Simulation summary

We ran PBE on Bi2SnTe4 [I-4m2] and found that its heat of formation is -0.14 eV per atom. In the lab, Bi2SnTe4 (R-3m) shows a formation enthalpy of -170.5 kJ/mol (298 K, EMF).
When TiHf2NbO8 [Cmmm] is calculated with PBEsol, the heat of formation is -3.23 eV per atom.
We ran MACE-MPA-0 (machine-learned potential) on Bi2Y [Cmce] and found that its heat of formation is -0.57 eV per atom.
When Ca2AsF [P-3m1] is calculated with PET-MAD-S 1.6 (machine-learned potential), the heat of formation is -2.04 eV per atom.
We ran MACE-MPA-0 (machine-learned potential) on TaGe2 [Pnma] and found that its heat of formation is -0.17 eV per atom.
We ran r2SCAN on SnGe3Se2Te2 [C2/m] (remark: doubtful: it includes the strain energy of another functional's geometry) and found that its heat of formation is -0.11 eV per atom.
When PdSi2 [I4/mcm] is calculated with PBE (remark: doubtful: it includes the strain energy of another functional's geometry), the heat of formation is -0.10 eV per atom.
We ran MACE-MPA-0 (machine-learned potential) on Suzuki-type Li6MgCl8 [Fm-3m] and found that its heat of formation is -1.93 eV per atom.
We ran PET-MAD-S 1.6 (machine-learned potential) on Sn3N4 [I-43d] and found that its heat of formation is 0.21 eV per atom.
We ran PBE+D3(BJ) on Al6TeSe2S3 [Cm] and found that its heat of formation is -0.70 eV per atom.
When Hf2CaBaO6 [Pmm2] is calculated with PBE, the heat of formation is -3.35 eV per atom.
When AuLiCl2 [P4/mmm] is calculated with PBE, the heat of formation is -0.61 eV per atom.
We ran PBE on alpha-Si3N4 (remark: doubtful: it includes the strain energy of another functional's geometry) and found that its heat of formation is -1.09 eV per atom. Experimentally, Si3N4 (P31c) has a formation enthalpy of -828.7 kJ/mol, or -1.227 eV/atom (powder, 298.15 K, fluorine combustion calorimetry).
When InGa3N4 [Cmmm] is calculated with PW91 (remark: doubtful: it includes the strain energy of another functional's geometry), the heat of formation is 0.16 eV per atom.
We ran rev-vdW-DF2 on PtMoSe2Te2 [P-6m2] and found that its heat of formation is -0.29 eV per atom.
We ran PET-MAD-S 1.6 (machine-learned potential) on SnC [Imm2] (remark: doubtful: it includes the strain energy of another functional's geometry) and found that its heat of formation is 1.03 eV per atom.
When Al2YLuO6 [I-42m] is calculated with SevenNet-0+D3(BJ) (machine-learned potential), the heat of formation is -3.42 eV per atom.
We ran AM05 on SnZnLa [Ima2] and found that its heat of formation is -0.50 eV per atom.
We ran PBE on Ru3Co5Si2Ge2 [Pmm2] and found that its heat of formation is -0.12 eV per atom.
We ran SevenNet-l3i5 (machine-learned potential) on Tl2Cd2CuO6 [I4/mmm] and found that its heat of formation is -0.61 eV per atom.
When rhombohedral NbKO3 is calculated with MACE-MPA-0 (machine-learned potential), the heat of formation is -2.60 eV per atom. In the lab, NbKO3 (orthorhombic perovskite, Amm2) shows a formation enthalpy of -1336 kJ/mol (powder, 298 K, oxide melt solution calorimetry with thermochemical cycle).
When ZnMg3Se4 [P4/mmm] is calculated with PBE+D3, the heat of formation is -1.09 eV per atom.
We ran PBE on Ga2PAs [F-43m] and found that its heat of formation is -0.39 eV per atom.
When Ni2PtFe [Cmmm] is calculated with RPBE (remark: doubtful: it includes the strain energy of another functional's geometry), the heat of formation is -0.08 eV per atom.